ordered Ga<sub>0.2</sub>Al<sub>0.8</sub>N [I4/m]
functional: WC
electron band mass: 0.52 m_e

Cs<sub>2</sub>K<sub>2</sub>Cd<sub>4</sub>AsP<sub>3</sub> [Cm]
functional: hybrid DFT (HSE06)
calculated lowest direct bandgap: 0.799 eV

AgNi<sub>2</sub>Ga [P4/mmm]
functional: DFT-LDA
volume per atom: 12 A^3/atom

Cd<sub>2</sub>Hg<sub>2</sub>SeS<sub>2</sub>Te [Pm], +1% uniaxial strain along [010]
functional: SevenNet-l3i5 (machine-learned potential)
strain energy E<sub>s</sub>: 0.319 meV atom⁻¹
axial stress under uniaxial loading (tensile positive): 0.342 GPa

Sc<sub>2</sub>InY<sub>2</sub>N<sub>5</sub> [C2/m]
functional: HISS
volume per atom: 13 A^3/atom

Th<sub>2</sub>As<sub>2</sub>Se [P-3m1]
functional: SevenNet-0 (machine-learned potential)
bulk elastic modulus: 86 GPa

CsTiO<sub>6</sub>Cl [P312], +2.4% biaxial strain in the (0001) plane, other dimensions held
functional: DFT-LDA
strain energy E<sub>s</sub>: 12.73 meV atom⁻¹
⟨σ<sub>∥</sub>⟩ (tension positive): 6.001 GPa

PdSiTe [F-43m]
functional: SevenNet-l3i5 (machine-learned potential)
formation energy per atom: 0.0 eV atom⁻¹

BeSe [P4<sub>2</sub>/mnm]
functional: PBE0
calculated E<sub>g</sub>: 4.5 eV
experimental value: BeSe (adamantine, F-43m): band gap = 4.3 eV (300 K)

Mg<sub>2</sub>AuAg [P4/mmm]
functional: PET-OMAD-S (machine-learned potential)
Debye temperature Θ<sub>D</sub> from the average sound velocity: 244.2 K

1T-MnSe<sub>2</sub>, +0.75% biaxial strain in the (0001) plane
functional: MS-PBEl
magnetic moment per atom: 1.0 μB/atom
experimental value: MnSe2 (P-3m1): saturation moment per atom = 1.3 μB (monolayer, film, approximate, MBE-grown on GaSe-seeded GaAs)

Rb<sub>2</sub>RuO<sub>2</sub>Cl<sub>4</sub> [I4/mmm]
functional: DFT (r2SCAN)
remark: doubtful
orientationally averaged effective hole mass (harmonic average): 3.023 m_e

ZrSc<sub>3</sub>Fe<sub>2</sub>Pd<sub>2</sub> [I4mm]
functional: vdW-DF-cx
remark: doubtful: it includes the strain energy of another functional's geometry
energy of mixing ΔE<sub>mix</sub> (reference states: Zr<sub>2</sub>FePd and Sc<sub>2</sub>FePd, both in space group P4/mmm): -18.52 meV atom⁻¹

HfCd [P4/nmm]
functional: DFT (r2SCAN)
ρ<sub>0λ</sub> along c: 21.32 10⁻¹⁶ Ω m²

RhPt<sub>2</sub>Zn [Cmmm], -4.5% biaxial strain in the (001) plane, other dimensions held
functional: DFT (r2SCAN)
remark: without LO-TO splitting
ω<sub>max</sub>(Γ): 289 cm^-1

Ag3AuTe2 [R32]
functional: hybrid DFT (HSE06)
volume per atom: 26 A^3/atom
experimental value: Ag3AuTe2 (I4132): volume = 23.37 Å³/atom (diffraction)

WSnS<sub>4</sub> [P-6m2]
functional: r²SCAN0
calculated E<sub>g</sub>: 1.3 eV

Ca<sub>2</sub>OTe [I-42d]
functional: SevenNet-l3i5 (machine-learned potential)
remark: doubtful: the cell is unstable against strain in DFT
c<sub>11</sub>: 101.7 GPa
c<sub>12</sub>: 33.78 GPa
c<sub>13</sub>: 31.67 GPa
c<sub>33</sub>: 46.77 GPa
c<sub>44</sub>: 19.48 GPa

AgCuHgGeS<sub>4</sub> [I-4]
functional: M06-SX
calculated lowest direct bandgap: 1.387 eV

InSi [Cmcm]
functional: r²SCAN-L
mean density of states in a window of roughly ±0.4 eV centred on E<sub>F</sub>: 0.437 states/eV per atom

Ca<sub>2</sub>Ga<sub>4</sub>Se<sub>7</sub>S [Pm]
functional: DFT (PBEsol)
shear modulus (VRH average): 22.71 GPa
Young's modulus E in the Hill approximation: 56.85 GPa
Γ-point frequency of the computational cell's topmost phonon branch: 342.3 cm^-1
energy of mixing ΔE<sub>mix</sub> (reference states: CaGa<sub>2</sub>S<sub>4</sub> and CaGa<sub>2</sub>Se<sub>4</sub>, both in space group Cccm): 1.939 meV atom⁻¹
VRH Poisson's ratio: 0.252
longitudinal wave velocity of the polycrystalline aggregate: 3.836 km s⁻¹

In<sub>6</sub>AsSb<sub>5</sub> [P3m1]
functional: DFT (PBEsol)
formation energy per atom: -0.1 eV atom⁻¹

CsKIn<sub>2</sub>Pb<sub>2</sub> [P4mm], +3.38% shear strain between [100] and [001]
functional: DFT (PBEsol)
lowest zone-center optical phonon frequency (negative if imaginary): 29.07 cm^-1

Hf<sub>2</sub>ZrS<sub>2</sub>Te<sub>4</sub> [C2/m]
functional: r²SCAN+D3(BJ)
formation energy per atom: -1.3 eV atom⁻¹